DFT results

Formula & Symmetry & System & Functional & Remark & Cell volume per atom [Å³/atom] & experimental value \\
\hline
Hf₂VCN₂ & Immm & under biaxial strain of -2.4% in the (001) plane & PBE & doubtful & 11 & - \\
Na2TaNbO6 & Fm-3m & +1% uniaxial strain along [110] & MACE-MPA-0 (machine-learned potential) & - & 13 & - \\
Ca6As3Br2Cl & P31m & - & r2SCAN & - & 31 & - \\
Pb₂SnTiO₆ & P4/mmm & - & PBE & - & 13 & - \\
Nb3WO8 & Cmmm & at 3 GPa & r2SCAN & - & 12 & - \\
pyrite-type PtBi₂ & Pa3̄ & - & PBEsol & - & 25 & volume 25.08 Å³/atom (diffraction) \\
Nb₃Fe₂Ga₆ & Pmmn & - & PBE & - & 15 & - \\
Mg₂Zn₃O₅ & R3m & - & PBEsol & - & 12 & - \\
PbZrCl6 & Pmma & - & LDA & - & 25 & - \\
In₂GaAlAs₃P & Cm & under biaxial strain of +1.2% in the (001) plane & PBEsol & - & 25 & - \\
PbSi₂Ge₃ & I4̄m2 & - & SevenNet-l3i5 (machine-learned potential) & - & 25 & - \\
CdCu & Amm2 & - & LDA & - & 16 & - \\
NbWSi₄ & C2/m & under biaxial strain of +1.5% in the (100) plane & PBE & - & 15 & - \\
Cr₂MoCN₂ & Amm2 & 6 GPa & PBEsol & - & 8 & - \\
As₂Se & I4₁/amd & - & PET-OMAD-S (machine-learned potential) & - & 21 & - \\
Ba₂ZrTe₄ & I4/mmm & under biaxial strain of -2.4% in the (001) plane & PET-OMat-S (machine-learned potential) & - & 38 & - \\
Ga₃Al₂As₂Sb₃ & Imm2 & - & PBEsol & - & 26 & - \\
thortveitite-type In₂Ge₂O₇ & C2/m & 5 GPa & PET-MAD-S 1.6 (machine-learned potential) & - & 13 & In2Ge2O7 (C2/m) at ambient pressure: volume 12.54 Å³/atom (diffraction) \\
SC16 GaAs & - & 2 GPa & PET-OMat-S (machine-learned potential) & - & 21 & GaAs (F-43m) at ambient pressure: volume 22.59 Å³/atom (diffraction) \\
tetragonal BaTiO3 & P4mm & -1.2% uniaxial strain along [110] & rigid-ion Morse (force field) & - & 13 & unstrained BaTiO3 (P4mm): volume 12.86 Å³/atom (diffraction) \\
SiO₂ & Cc & -2.4% uniaxial deformation along [010] & PBEsol & - & 15 & unstrained SiO2 (Cc): volume 14.74 Å³/atom (diffraction) \\
FeIrP & Amm2 & - & PBE & - & 13 & - \\
KCoVF6 & C2/c & - & PBE+U & - & 16 & - \\
Pb₂FeNbO₆ & Fm3̄m & - & PBE+U & - & 13 & - \\
NaLaTi₂O₆ & I4̄2m & -2.25% uniaxial deformation along [001] & PBEsol & - & 11 & - \\
AuCuPtSn & F4̄3m & - & MACE-MPA-0 (machine-learned potential) & - & 17 & - \\
Hf2Zr2TiN5 & R-3m & - & PBEsol & - & 11 & - \\
Pb₂SnO₄ & I4/mmm & - & MACE-MPA-0 (machine-learned potential) & - & 16 & - \\
PbSi4C7 & P-6 & at 1 GPa & GFN1-xTB (tight binding) & - & 14 & - \\
WMoC & R3m & - & PET-MAD-S 1.6 (machine-learned potential) & - & 12 & - \\
GaSb & R3̄m & - & LDA & - & 28 & - \\
PdCo & P3̄m1 & under biaxial strain of -1% in the (0001) plane & MEAM (force field) & not the ground state & 13 & - \\